rhombohedral Cr₂(SO₄)₃ (R3̄)
functional: r²SCAN
volume per atom: 12.4 Å³/atom
experiment: volume = 12.30 Å³/atom (diffraction)

Ba2GdNbO6 (I4/m)
functional: r2SCANh
ΔEf: -3.36 eV per atom

palmierite-type Ba₃V₂O₈
functional: r²SCAN
E_coh: 6.07 eV per atom

tetragonal CsPb2Br5 (I4/mcm)
functional: BEEF-vdW
bulk modulus B0: 12 GPa
experiment: bulk modulus = 11.5 GPa (tetragonal layered, high-pressure diffraction)

A15 V₃Ir, structure relaxed at the r²SCAN level
functional: RPA
ΔEf: -0.52 eV per atom

cubic CoPt₃ (Pm3̄m)
functional: BLYP
bulk modulus B0: 189 GPa

red bronze KMo₃O₉ (C2/m)
functional: GGA-PBE
unit-cell edge length a: 15.520 Å
b lattice parameter: 7.690 Å
lattice parameter c: 6.473 Å
β: 92.68 °

CdI2-type CoBr₂
functional: vdW-DF-cx
ΔEf: -0.26 eV per atom
experiment: formation enthalpy = -52.8 kcal/mol (298 K)